DFT results

Crystal; Space group; Case; lab value; Method; Remark; Result
HfZr3O8; Pm; +2.4% (001) biaxial strain; -; DFT-LDA; doubtful; electron effective mass 2.28 m_e
Cr2AlB2 MAB phase; -; -; -; SCAN; doubtful: it includes the strain energy of another functional's geometry; formation energy from the elements -0.45 eV per atom
CoAgAl2; P4/mmm; -; -; MACE-MPA-0 (machine-learned potential); not the ground state; frequency of the lowest Γ-point optical mode (negative values denote imaginary frequencies) 120.2 cm-1
Sc3YGaN5; R3m; -; -; DFT (PBE); -; hole effective mass mh* harmonically averaged over directions 0.571 m_e
SnWTe4; P2/m; -; -; PET-OMAD-S (machine-learned potential); -; formation energy from the elements 0.00 eV per atom
W2TiMoSe8; Pmm2; -1% (010) biaxial strain; -; r2SCAN+D3(BJ); -; "lattice constant a 3.296 Å; lattice parameter b 12.95 Å; c 5.755 Å; density ρ 7.729 g/cm^3; average nearest-neighbor distance 2.522 Å; shortest bond length from W to its first coordination sphere 2.519 Å"
vacancy-ordered double perovskite Cs2TeCl6; Fm-3m; +1% biaxial strain in the (001) plane; unstrained Cs2TeCl6 (Fm-3m): volume 31.69 Å³/atom (diffraction); CHGNet 0.3.0 (machine-learned potential); -; mean atomic volume 35.9 A^3/atom
ZrTaAl2; P3m1; -; -; DFT-LDA; -; mean density of states in a window of roughly ±0.4 eV centred on EF 0.800 states/eV per atom
RbAsF6; R-3; at 12 GPa; -; PBE+D3(BJ); -; mean atomic volume 12.4 A^3/atom
TmSb (thulium antimonide); Fm-3m; -; -; DFT (PBEsol); -; net magnetization 0.76 μ_B/atom
In2GaSb3; C222; -; -; MACE-MPA-0 (machine-learned potential); -; bulk modulus K 44 GPa
BiSbTe3; -; two-dimensional (2D) nanosheet, ε_biax = +1.6% in plane; -; PET-OMAD-S (machine-learned potential); without LO-TO splitting; top zone-centre optical mode 164 cm-1
In2GeSiO7; Cm; -; -; DFT (PBEsol); -; "lattice constant a 6.519 Å; lattice parameter b 8.803 Å; c 4.870 Å; density ρ 5.364 g/cm^3; average nearest-neighbor distance 1.773 Å; β (conventional cell) 101.5 deg"
TiPdAlAs; Pmn21; -0.8% uniaxial strain along [010]; -; DFT (PBE); -; "maximum first-shell bond length around arsenic 2.819 Å; mean transverse normal strain 0.263 %"
Si5Ge4Sn; R3m; -1.6% biaxial strain in the (0001) plane; -; GFN1-xTB (tight binding); -; theoretical VBM–CBM gap 0.00 eV
SnCSi2O8; C2; -1.5% biaxial strain in the (001) plane; -; DFT-LDA; doubtful: it includes the strain energy of another functional's geometry; total energy per atom referenced to zero strain -5.030 meV/atom